Calculated properties

Compound; Symmetry; System; experimental value; Theory; Remark; Result
tetragonal Zr5RuCo4; P4/mmm; (110) face, thickness t = 4.5 Å; -; PBEsol+SOC; -; "density of states N(E) averaged over approximately E_F ± 0.2 eV 0.951 states/eV per atom; maximum local spin moment 0.009 μ_B"
trigonal CdZn2STe2; P3m1; -; -; PBEsol; -; bulk modulus K 54 GPa
Tl2PbZrS4; C2/c; -; a = 15.455, b = 8.214, c = 6.751 Å (on the paper's own axes); r²SCAN; -; "lattice constant a 15.56 Å; cell length b 8.272 Å; c-axis length 6.829 Å"
triclinic Ga3AlN2Sb2; P1; neutral V_N (site 2 of 4), 32-atom supercell, referenced to the pure elements; -; r2SCAN+D3(BJ)-ATM; doubtful: it includes the strain energy of another functional's geometry; defect formation enthalpy ΔH_f 1.89 eV
MnAl6; Cmcm; Si substituting for Al (site 2 of 3), 2.78% Si; -; LDA; -; density of states N(E) averaged over approximately E_F ± 0.4 eV 0.325 states/eV per atom
orthorhombic Si6C5Ge; C222; -; -; B3LYP; -; "calculated widest gap in the density of states around E_F 1.647 eV; calculated E_gap (HOMO-LUMO) 1.647 eV"
Rh4Cu5; I4/mmm; neutral Cu-on-Rh antisite, 27-atom cell; -; HSE06; -; density of states N(E) averaged over approximately E_F ± 0.4 eV 0.644 states/eV per atom
tetragonal Ru2RhNi2Al5; P4mm; (110) face, thickness t = 8.4 Å; -; HSE06; -; vacuum work function 4.85 eV